Simulation summary

Compound	Symmetry	Case	Functional	Remark	Result	observed
tetragonal CuIn2AsS2(100) surface	I-4m2	6.1 Å film	r2SCAN	doubtful	work function 4.55 eV	-
rhombohedral LaIrNi2	R3m	-	HSE06	doubtful: it includes the strain energy of another functional's geometry	energy of formation -0.35 eV/atom	-
In4Al2N5As	Cm	neutral Al vacancy (4-fold site), 36-atom cell	PBEsol	-	density of states within about 0.4 eV of the Fermi level 0.164 states/eV per atom	-
Sc4GeC2Bi	P-6m2	neutral Sc vacancy (site 2 of 2), 32-atom cell, from the pure elements	r2SCAN	-	defect formation energy 5.42 eV	-
tetragonal Ca2TiRh4As3	P-4m2	Pb-for-As substitution (4-fold site), 1 in 9	HSEsol	-	density of states within about 0.4 eV of the Fermi level 0.434 states/eV per atom	-
rhombohedral BaCu2Al(10-10) surface	R-3m	12.3 Å film	r2SCAN	-	surface energy 1.06 J/m2	-
hexagonal Ti6PtTe2	P-62m	neutral Pt antisite on the Te site, 27-atom cell	r2SCAN	-	density of states within about 0.4 eV of the Fermi level 0.878 states/eV per atom	-
Ta2W4PS9Se2	P1	far pair	rVV10	-	density of states within about 0.4 eV of the Fermi level 0.476 states/eV per atom; interaction energy of the pair (negative for attraction) -0.006 eV	-
orthorhombic TaCo5	Cmmm	-	PBEsol	-	bulk modulus 247 GPa	-
NbPt7	C2/m	neutral Nb-on-Pt antisite (next to 3 Nb and 9 Pt), 32-atom cell	HSE12	-	density of states within about 0.4 eV of the Fermi level 0.459 states/eV per atom	-
chalcopyrite AgAlSe2	I-42d	Pb-for-Al substitution, 1 in 10	HSE06	-	computed widest gap near the Fermi level 1.048 eV; computed gap between filled and empty levels 0.430 eV; net spin moment of the cell 1 μB; largest spin moment on one atom 0.130 μB	undoped AgAlSe2 (chalcopyrite, I-42d): band gap = 2.55 eV
Ruddlesden–Popper Sr3Ti2O7	I4/mmm	Bi substituting for Sr (12-fold site), 1 in 6	MACE-MPA-0 (machine-learned potential)	-	substitution energy 4.82 eV	-
trigonal La3Rh2AgIn3	P31m	neutral La monovacancy, 27-atom cell	r2SCAN	-	density of states within about 0.4 eV of the Fermi level 0.621 states/eV per atom	-
cubic MgTiAuAg	F-43m	-	r2SCAN	-	energy of formation -0.29 eV/atom	-
orthorhombic Zr2I5Br	Amm2	-	HSE12s	-	computed band gap 0.63 eV	-
orthorhombic IrAsTe(010) surface	Pca2_1	6.2 Å film	HISS+SOC	doubtful: the step to a band edge, which was taken from another method's bands, may not hold here	computed smallest direct gap 1.568 eV	-
monoclinic Mg2Ge2PSb3	C2	-	HSE06	-	volume 28.6 Å³/atom	-
orthorhombic Rb2CoNi2S4	Fmmm	neutral H interstitial defect, 36-atom cell	r2SCAN	-	largest shift of a host atom 0.179 Å	-
Pd2Au5Ag2	-	(001) film, about 8 Å thick (on the ordered crystal's own axes)	rev-vdW-DF2	-	computed band gap 0.00 eV	-
monoclinic Sr2Cu2In2Se5S	Cm	-	r2SCAN	-	energy of mixing from SrCuInS3 and SrCuInSe3 in the Cmcm structure 4.503 meV/atom	-
Nb3WMo4	P4/mmm	Bi substituting for W, 1 in 4	r2SCAN	-	substitution energy 2.96 eV	-
tetragonal La9ScSn2	P4/mmm	neutral Sn monovacancy, 24-atom cell	r2SCAN	-	mean outward shift of the defect site's first shell of neighbours 0.059 Å; largest shift of a host atom 0.104 Å	-
Pb5SSe3Te	I4mm	neutral Pb vacancy (next to 5 Se and 1 Te), 30-atom cell	r2SCAN	-	mean outward shift of the defect site's first shell of neighbours 0.049 Å; largest shift of a host atom 0.190 Å	-
AgInSn3	C2/m	(100) surface, 9.2 Å film	LDA	doubtful	density of states within about 0.2 eV of the Fermi level 0.433 states/eV per atom	-
Pd5Au2Cu	Pbam	Ni substituting for Pd (site 3 of 3), 1 in 20	r2SCAN	doubtful	net spin moment of the cell 1.717 μB	-
orthorhombic TiTaB3(001) surface	Cmcm	7.7 Å film	r²SCAN+SOC	-	work function 4.29 eV	-
orthorhombic Hf5Ga(010) surface	Cmmm	19.6 Å film	HSE06	-	work function 4.01 eV	-
Ag2CuAl9	P-3	-	PBEsol	-	density of states within about 0.4 eV of the Fermi level 0.366 states/eV per atom	-
BaNiCu2	R-3m	(11-20) surface, 4.2 Å film	HSE06	-	work function 3.30 eV	-
WPt3Ni	C2/c	-	r2SCAN	-	volume 14.4 Å³/atom	-
orthorhombic Cs2Sb	Pnma	neutral Sb monovacancy (11-fold site), 48-atom cell	HSE06	-	computed widest gap near the Fermi level 0.443 eV; net spin moment of the cell 1 μB	-
tetragonal LaVO4	-	-	HSE06	-	bulk modulus 117 GPa	LaVO4 (I41/amd): bulk modulus = 93 GPa (nanostructure, high-pressure XRD)